Formula  Space group  System  Theory  Remark  Result  experiment
Ca2BiH  P-6m2  at 6 GPa  GGA-PBEsol  -  calculated band gap 1.2 eV  -
PbTiSr2O6  I4/m  -  GGA-PBE  -  formation energy -2.4 eV per atom  -
tetragonal lanthanum oxyfluoride  -  -2.4% uniaxial strain along [110]  MACE-MPA-0 (machine-learned potential)  -  energy relative to the unstrained cell 4.994 meV/atom; uniaxial stress, positive in tension -4.066 GPa  -
C  Ia-3  +1.2% biaxial strain in the (110) plane  r²SCAN  -  hole mass (harmonic mean over directions) 0.450 m_e; energy relative to the unstrained cell 5.407 meV/atom; mean in-plane stress, positive in tension 13.01 GPa  unstrained C (diamond, Fd-3m): hole mass 0.75 m_e (298 K)
Mn3Na2AsO8  R-3m  -  PBE+U  -  lattice constant a 6.178 Å; lattice constant c 15.11 Å  -
AgLiH2O2  Pma2  -  GGA-PBEsol  -  lattice constant a 5.700 Å; lattice constant b 6.697 Å; lattice constant c 2.906 Å; density 4.455 g/cm³; mean distance to the nearest neighbour 1.338 Å; shortest distance from Li to its first shell of neighbours 1.949 Å  -
Li2KPS4  I-42m  -  LDA  without LO-TO splitting  highest zone-center phonon frequency 541 cm⁻¹  -
CrLi8O6  R-3  -  PBE+U  -  largest spin moment on one atom 2.033 μB  -
HgCdSe2  P3m1  on the lattice of CdHgS2  r²SCAN  -  calculated band gap 0.3 eV  -
germanium difluoride  Pnma  +0.75% biaxial strain in the (001) plane  PBE0@PBE  doubtful: the step to a band edge, which was taken from another method's bands, may not hold here  calculated band gap 6.0 eV  -
tin tetrafluoride  I4/mmm  +0.8% biaxial strain in the (001) plane  GGA-PBEsol  -  calculated band gap 3.2 eV  -
Co3Pd3Ni2  Pmm2  -  EAM (force field)  -  bulk modulus 168 GPa  -
yttrium monotelluride  P6_3/mmc  -  revPBE  -  formation energy -1.3 eV per atom  -
monoclinic HfO2  P21/c  -  optB88-vdW  -  calculated smallest direct gap 4.202 eV  smallest direct gap 5.61 eV (monoclinic, powder, 300 K, diffuse reflectance)
lead titanium oxide  Amm2  on the lattice of BaTiO3  RPBE  -  calculated band gap 2.6 eV  -
ScSbSe2Te  R3m  -  r2SCAN+rVV10  -  calculated smallest direct gap 0.896 eV  -